First-principles data

Crystal	Symmetry	Case	Theory	Remark	Result	measured
Bi2CaMg2	No. 164	at 0.5 GPa	DSH	-	theoretical minimum direct band gap 1.095 eV	-
Ga2Ir	No. 71	using the IrAl2 cell parameters	r2SCAN-L	-	density of states within about 0.2 eV of the Fermi energy 0.209 states/eV per atom; mean carrier speed at the Fermi energy 7.385 10⁵ m/s	-
ICl3	P-1	at 6 GPa	PBEsol+D3	without LO-TO splitting	top zone-centre optical mode 352 cm-1	-
IrPt2Pd	P4/mmm	on the lattice of CoPt2Pd	DFT-PBEsol	-	softest optical mode frequency at q = 0 (negative if unstable) 99.76 cm-1	-
CaGa2MgPd2	No. 164	-	hybrid DFT (HSE06)	doubtful: it includes the strain energy of another functional's geometry	heat of formation -0.76 eV atom⁻¹	-
CdCu2SSnTe3	No. 8	-	DFT-PBEsol	-	atomic volume 27.0 Å³/atom	-
Mg2Pd2Zn	No. 71	-	DFT (r2SCAN)	-	crystallographic density Dx 6.364 g cm⁻³; mean NN distance 2.587 Å; cell parameter a 4.029 Å; b-axis lattice constant 5.623 Å; c-axis lattice parameter 7.530 Å; average nearest-neighbor distance at the 4-coordinate Zn site 2.499 Å	-
PbSe2Sn	No. 123	+1.6% (001) biaxial strain	DFT (r2SCAN)	-	atomic volume 29.2 Å³/atom	-
Sn6SiO8	F-43m	-	DFT-PBEsol	-	atomic volume 18.2 Å³/atom	Sn6SiO8 (P63mc): volume 18.77 Å³/atom (diffraction)
InGaAl3N5	R3m	-	DFT-PBEsol	-	heat of formation -0.91 eV atom⁻¹	-
ordered Sc0.2Al0.8N	No. 119	-	MACE-MPA-0 (machine-learned potential)	-	second-order elastic constant C44 78.46 GPa; Poisson's ratio (Voigt–Reuss–Hill average) 0.318; polycrystalline longitudinal sound velocity 9.273 km s⁻¹; S-wave velocity of the polycrystalline material 4.789 km s⁻¹; Debye temperature (elastic) 708.8 K	-
ordered Mg0.5Zn0.5S0.75Te0.25	No. 160	+1.5% (0001) biaxial strain	SevenNet-l3i5 (machine-learned potential)	-	atomic volume 24.4 Å³/atom	-